{"compound": "NaBa3N", "space_group": "P6_3/mmc, no. 194", "system": "-1% biaxial strain parallel to (10-10)", "method": "DFT-LDA", "near-Fermi-level density of states (DOS, window half-width ≈ 0.2 eV) [states/eV per atom]": 0.648, "E(ε) − E(0) [meV atom⁻¹]": 0.608, "⟨σ∥⟩ (tension positive) [GPa]": -0.327}
{"compound": "Ni3Cu3Al2", "space_group": "P-4m2, no. 115", "system": "biaxially strained by -1.5% in the (110) plane, cell otherwise fixed", "method": "DFT (PBEsol)", "near-Fermi-level density of states (DOS, window half-width ≈ 0.2 eV) [states/eV per atom]": 0.328, "⟨σ∥⟩ (tension positive) [GPa]": -6.760}
{"compound": "B2 LaZn", "system": "-3% biaxial strain parallel to (111)", "method": "r2SCAN meta-GGA", "near-Fermi-level density of states (DOS, window half-width ≈ 0.2 eV) [states/eV per atom]": 0.979, "average vF [10⁵ m/s]": 4.290, "E(ε) − E(0) [meV atom⁻¹]": 18.53, "⟨σ∥⟩ (tension positive) [GPa]": -3.669}
{"compound": "CoCu", "space_group": "R-3m", "system": "+0.75% uniaxial strain along [11-20]", "method": "DFT-LDA", "near-Fermi-level density of states (DOS, window half-width ≈ 0.2 eV) [states/eV per atom]": 1.068, "average vF [10⁵ m/s]": 3.240, "electron spin polarization in an energy window around EF [%]": -65.74, "maximum local spin moment [Bohr magnetons]": 1.551}
{"compound": "CoPdSi2", "space_group": "P2_1, no. 4", "system": "uniaxially strained by +3% along [010]", "method": "DFT (PBE)", "near-Fermi-level density of states (DOS, window half-width ≈ 0.2 eV) [states/eV per atom]": 0.423}
{"compound": "bcc tantalum", "method": "r2SCAN meta-GGA", "near-Fermi-level density of states (DOS, window half-width ≈ 0.2 eV) [states/eV per atom]": 1.256, "average vF [10⁵ m/s]": 6.175, "unscreened plasma energy averaged over polarisation directions [eV]": 8.844, "direction-averaged resistivity scaling figure of merit (ρ0λ) [10⁻¹⁶ Ω m²]": 4.335, "experiment": "plasma energy = 7.2 eV (295 K, Drude fit)"}
{"compound": "Hf4WC5", "space_group": "R-3m, no. 166", "method": "LAK", "near-Fermi-level density of states (DOS, window half-width ≈ 0.2 eV) [states/eV per atom]": 0.169}
{"compound": "BiAlO3", "space_group": "Pmm2, no. 25", "system": "pressure: 6 GPa", "method": "LAK", "remark": "doubtful", "near-Fermi-level density of states (DOS, window half-width ≈ 0.2 eV) [states/eV per atom]": 0.138}